Computed values

- LaMg12 in I4/mmm, (001) slab: DFT-r2SCAN surface energy 0.81 J/m2
- DyRhGa5 in P4/mmm: DFT-r2SCAN resistivity at 300 K 16.0 μΩ cm
- YMg7Al13C14 in P1: r2SCANh magnetic moment 0.00 μB/atom
- Sm3Ni6Sb5 in P-6: DFT-r2SCAN density 8.38 g/cm³, energy above competing phases 38 meV/atom, states at Fermi level 0.57 per eV per atom
- Sc2VB4N in R-3m, spin-orbit: if heavy: DFT-r2SCAN resistivity at 300 K of a square wire 8 nm wide in r2SCAN, with any correction for spin-orbit coupling 26.6 μΩ cm
- Ti2O3 (dititanium trioxide) in Pbcn: r2SCAN+U density 4.57 g/cm³, energy above competing phases 22 meV/atom [measured: Ti2O3 (trigonal, R-3c): density = 4.6 g/cm³]
- NaAgAl2O4 in P21: r2SCAN+rVV10, averaged at 300 K mean hole mass 5.44 mₑ
- Y3Zn2Al2Ge4As in P2/m: DFT-r2SCAN bulk modulus 81 GPa
- Na2CrO2 in P-3m1, wavelength: 633, thickness: 10: r2SCAN, from the optical spectrum plasma energy of the free electrons 3.47 eV
- Cu2ZnTi2Ta2O12 in P222: r2SCAN+U bulk modulus 225 GPa
- Al6(C3H8N6)F20·2H2O in P1, gap: G0W0: G₀W₀@r2SCAN computed least direct gap by G0W0, before the exciton 7.68 eV
- thortveitite-type YPS, temperature: 300: DFT-r2SCAN lattice thermal conductivity in its best direction at 300 K by the Boltzmann equation in r2SCAN 10.49 W/(m K), mean lattice thermal conductivity with one isotope of each element at 300 K by the Boltzmann equation in r2SCAN 8.31 W/(m K), share of the heat-carrying phonons' scattering that is by four-phonon collisions at 300 K by the Boltzmann equation in r2SCAN 15.8 %, free path beyond which half of the heat is carried at 300 K by the Boltzmann equation in r2SCAN 40.1 nm, lattice thermal conductivity along a at 300 K by the Boltzmann equation in r2SCAN 10.48 W/(m K), lattice thermal conductivity along b at 300 K by the Boltzmann equation in r2SCAN 6.22 W/(m K) [measured: thermal conductivity = 6.3 W/(m K) (polycrystal, 295 K, steady-state thermoreflectance)]
- RbTcN2 in Cmce: DFT-r2SCAN magnetic moment 0.00 μB/atom
- Sc2Se2S in R-3m: r2SCAN+rVV10 magnetic moment 0.00 μB/atom
- In2Ga3O6N in Pmma: DFT-HSE06 computed least direct gap 2.83 eV, computed band gap with spin-orbit coupling 2.50 eV
- Ir2Si in Fm-3m: DFT-r2SCAN logarithmic mean energy of the phonons that couple in r2SCAN 13.6 meV, London penetration depth without defects in r2SCAN 27 nm, coherence length without defects in r2SCAN 502 nm, spread of the superconducting gap over the Fermi surface in r2SCAN 69 %, product of λ and the phonons' mean square energy in r2SCAN 197 meV²